## zinc hydroxyphosphate (#2)
r²SCAN results
formation energy: -1.92 eV per atom

## Zn3Al2Te6 (C2)
r2SCAN+rVV10 results
formation energy: -0.53 eV per atom

## GdNpTe₄ (#44)
r²SCAN results
formation energy: -1.32 eV per atom

## Ba2ZnN2 (I4/mmm)
HSE results
formation energy: -0.42 eV per atom

## Cs2SnBr6 (Fm-3m)
HSE results
formation energy: -1.37 eV per atom

## Nb₂PdS₆ (#12)
r2SCAN+rVV10 results
formation energy: -0.97 eV per atom

## Na₃MgTl₄ (#139)
r²SCAN results
formation energy: -0.13 eV per atom

## ordered Mg₀.₇₅Hg₀.₂₅S (#215)
HSE results
formation energy: -1.24 eV per atom

## AlTiN₂ (#166)
r²SCAN results
formation energy: -1.57 eV per atom

## BeTe (F-43m)
HSEsol results
formation energy: -0.50 eV per atom

## Sc₄CSb₂ (#139)
r²SCAN results
formation energy: -0.99 eV per atom

## cesium metaphosphate (#14)
r2SCAN+rVV10 results
formation energy: -2.50 eV per atom
experimental value: formation enthalpy = -1241 kJ/mol (298.15 K, National Bureau of Standards evaluation)